DFT results

A free-standing 2D crystal of brucite MgH2O2 (1-layer) was studied in PBEsol+D3, where its CBM depth below vacuum equals 0.48 eV. Within hybrid DFT (HSE06), β-LiGaO2 is found to have a calculated widest gap in the density of states around E_F of 5.047 eV and a calculated HOMO-LUMO gap of 5.047 eV. Experimentally, it has a band gap of 5.6 eV (orthorhombic). Within DFT (PBE), monoclinic Pb6SSe2Te3 (C2/m) (remark: doubtful: it includes the strain energy of another functional's geometry) is found to have a heat of formation of -0.47 eV/atom. monoclinic YScO3(010) (P2_1/m) (7.5 Å slab) was studied in DFT (PBEsol), where its surface formation energy equals 1.20 J/m^2. Within DFT (r2SCAN), the (0001) surface of CoNi2 (P-3m1) (6.0 Å film) (remark: doubtful: it includes the strain energy of another functional's geometry) is found to have a surface formation energy of 1.93 J/m^2. Within DFT (PBEsol), monoclinic In3Al5Sb8 (Pm) is found to have a lattice parameter a of 7.717 Å, a b lattice parameter of 4.455 Å and a c-axis lattice parameter of 14.76 Å. Within DFT (PBEsol), orthorhombic HfWV2O8 (Pmmm) is found to have a volume per atom of 10.9 Å^3/atom. Within PW91, a free-standing 2D crystal of MoW2Se3Te3 (remark: doubtful: the cell and its end members may not have kept one structure) is found to have a ΔE_mix vs. isostructural 2D WSeTe and 2D MoSeTe of -1.664 meV per atom. Within r2SCAN+D3(BJ), a free-standing 2D crystal of orthorhombic Sn3ZnO4 (Pmm2) (1-layer) is found to have a mean NN distance of 2.083 Å, an out-of-plane distance between the outermost atoms of 2.381 Å, a lattice parameter a of 3.979 Å and a b lattice parameter of 7.280 Å. Within hybrid DFT (HSE06), a free-standing 2D crystal of rhombohedral GeBi2Te4 (R-3m) (1-layer) is found to have a VBM depth below vacuum of 5.52 eV. Within DFT (PBE), tetragonal ZnCdHg2S4 (P-42m) (remark: doubtful) is found to have a heat of formation of -0.45 eV/atom. Within PBE+D3(BJ), tetragonal Ga2Al3As5(100) (I-4m2) (4.1 Å slab) is found to have a CBM depth below vacuum of 3.52 eV. Within PBE+D3(BJ), orthorhombic Al3PN2(110) (Cmc2_1) (10.1 Å slab) is found to have a CBM depth below vacuum of 3.58 eV. A germanium substitutional on silicon (Ge_Si) in rutile-type SiO2 (1/8 substitution) was studied in r2SCAN+D3(BJ), where its calculated widest gap in the density of states around E_F equals 5.589 eV and its calculated HOMO-LUMO gap equals 5.589 eV. As measured, undoped SiO2 (P42/mnm) has an optical gap of 8.75 eV (single crystal, 290 K, optical absorption threshold). The (0001) surface of A-type Lu2O3 (P-3m1) (17.3 Å film) was studied in DFT (r2SCAN), where its VBM depth below vacuum equals 6.93 eV. cubic MgO(110) (F-43m) (8.0 Å slab) was studied in HSE06@PBE, where its VBM depth below vacuum equals 6.79 eV. As measured, MgO (Fm-3m) has an ionisation energy of 6.7 eV (MIES).